Simulation summary

formula  space group  system  method  remark  result  experimental value
chalcopyrite CuBSe2  I-42d  -  DFT-r2SCAN  -  volume 16.9 Å³/atom  -
Hf3SiN  Cmcm, no. 63  -  DFT-r2SCAN  -  hyperbolic window width ΔE 0.00 eV; CIELAB chroma 4; CIE L* 75; CIELAB a* 0.00; color coordinate b* 4; minimum plasma frequency over polarization directions 2.58 eV  -
ordered CdTe0.2Se0.8  P3m1, no. 156  -  r2SCAN+rVV10  -  lattice thermal conductivity along the most conductive direction at 300 K (BTE, r2SCAN) 3.32 W/m·K  -
HfCrB4  P6/mmm, no. 191  -  DFT-r2SCAN  -  enthalpy of formation -0.68 eV/atom  -
SmRuC2  Cmcm, no. 63  -  DFT-r2SCAN  -  volumetric mass density 8.50 g/cm^3; energy relative to the most stable decomposition products 16 meV atom⁻¹; density of states at the Fermi level 0.49 per eV per atom  -
CoBe4  I4/m, no. 87  (210)-oriented surface, spin-restricted  DFT-r2SCAN  -  work function Φ 4.66 eV  -
Ta2Mo  P4/nmm, no. 129  -  DFT-r2SCAN  -  magnetization M 0.00 μB per atom  -
YHf4N4  I4/m, no. 87  -  DFT-r2SCAN  -  volumetric mass density 11.76 g/cm^3; energy relative to the most stable decomposition products 77 meV atom⁻¹; atomization energy per atom 7.16 eV/atom; density of states at the Fermi level 0.28 per eV per atom  -
HfCoGa5  P4/mmm, no. 123  -  DFT-r2SCAN  -  bulk modulus B0 122 GPa  -
SiP2O7  P6_3/m, no. 176  (12-30)-oriented surface  DFT-r2SCAN  perhaps lowered by a distortion  γ_surf 1.13 J m-2  -
zincblende BP  F-43m, no. 216  -  DFT-HSE06  -  phonon thermal conductivity in the direction of highest conductivity at 300 K from HSE06 Boltzmann transport calculations 555.52 W/m·K; HSE06 isotope effect P = κ_pure/κ_nat − 1 on the lattice thermal conductivity at 300 K 13.19 %  -
Mg3BN3  P6_3/mmc, no. 194  -  DFT-r2SCAN  -  volumetric mass density 2.41 g/cm^3; energy relative to the most stable decomposition products 16 meV atom⁻¹; atomization energy per atom 4.71 eV/atom  density = 2.4 g/cm³ (hexagonal, Mg3BN3(I), low-pressure phase, calculated from lattice parameters)
NiTaO4  P2/c, no. 13  (11-1)-oriented surface  DFT-r2SCAN  -  γ_surf 1.30 J m-2  -
Th3Si2  P4/mbm, no. 127  -  DFT-r2SCAN  -  volume 25.7 Å³/atom  volume = 25.50 Å³/atom (diffraction)
Zr2NTe  R3m  -  DFT-r2SCAN  -  spin polarization P of the electric current (P < 0 for minority spin) 0.00 %; minimum plasma frequency over all directions 4.36 eV; largest plasma energy ħω_p along any direction 4.47 eV; resistivity–mean free path product 13.9 10⁻¹⁶ Ω m²; resistivity times electron mean free path along the axis where the product is smallest 13.0 10⁻¹⁶ Ω m²; (ρλ)_max (worst axis) 14.4 10⁻¹⁶ Ω m²  -
Fe8Co2Ga  R3m  -  DFT-r2SCAN  -  volume 11.8 Å³/atom  -
Bi2MgO5  Pbca  -  DFT-r2SCAN  -  bulk modulus B0 104 GPa  -
La2In  P6_3/mmc, no. 194  (0001)-oriented surface  DFT-PBEsol  -  work function Φ 2.87 eV  -
PdTeBrCl  P-1  -  rev-vdW-DF2  -  volume 25.1 Å³/atom  -
YCu6O8I  Fm-3m, no. 225  -  DFT-r2SCAN  the magnetic order is undecided  magnetization M 0.25 μB per atom  -
Ba6Bi6O17  Immm  -  DFT-r2SCAN  -  magnetization M 0.00 μB per atom  -
BiSc3Se2  C2/c, no. 15  -  DFT-r2SCAN  -  volume 22.6 Å³/atom  -
CaMg2Sb2  P-3m1, no. 164  -  a model fitted to full electron-phonon transport (PBEsol, on bands fitted to HSE06's)  -  peak directionally averaged thermoelectric power factor for electrons, predicted by a model fit to full matrix elements 18 μW/(cm K²)  -
SrGa2P2  R-3m, no. 166  -  r2SCAN+rVV10  -  calculated band gap 0.23 eV  -
Tl2PbZrS4  C2/c, no. 15  (100)-oriented surface  DFT-r2SCAN  -  γ_surf 0.18 J m-2  -
ScAlCO  P63mc  -  DFT-r2SCAN  -  Debye sound velocity 6.61 km/s; maximum sound velocity over all directions 10.23 km/s; lowest elastic wave velocity along any direction 5.70 km/s; polycrystalline acoustic impedance 35.7 MRayl; Cahill minimum thermal conductivity κ_min at 300 K 1.56 W/m·K  -
orthorhombic perovskite PrGaO3  -  -  DFT-r2SCAN  -  G 90 GPa; Young's modulus 231 GPa  -
KNaO  P4/nmm, no. 129  -  G0W0 with the Bethe-Salpeter equation (from r2SCAN)  -  G0W0-BSE energy of the first direct exciton 4.36 eV; calculated exciton binding energy Eb accounted for in the optical band gap 0.58 eV  -
NiSbO4  I41md  -  DFT-r2SCAN  -  magnetization M 0.17 μB per atom  -
Sr2Al6O11  Pnnm, no. 58  -  r2SCAN0  without LO-TO splitting  highest phonon wavenumber at q = 0 (without LO–TO splitting) 993 1/cm  -
LiThAu  P4/nmm, no. 129  -  DFT-r2SCAN  -  magnetization M 0.00 μB per atom  -
corundum (Al2O3)  -  -  DFT-r2SCAN  -  a-axis lattice thermal conductivity at 300 K (r2SCAN, phonon BTE) 34.66 W/m·K; component of the lattice thermal conductivity tensor along b at 300 K (DFT-r2SCAN, BTE) 34.66 W/m·K; c-axis lattice thermal conductivity at 300 K from the Boltzmann transport equation with r2SCAN 38.18 W/m·K; phonon mean free path at 50% cumulative lattice thermal conductivity at 300 K (BTE, r2SCAN) 49.4 nm; average lattice thermal conductivity κL at 300 K without isotope scattering (Boltzmann transport equation, r2SCAN) 35.89 W/m·K; 4-phonon to total scattering rate ratio for heat-carrying modes (phonon BTE, r2SCAN, 300 K) 3.1 %  thermal conductivity = 0.3 W/(cm K), or 30 W/(m K) (corundum, in the basal plane, 298 K), thermal conductivity = 0.33 W/(cm K) (corundum, along c, 298 K)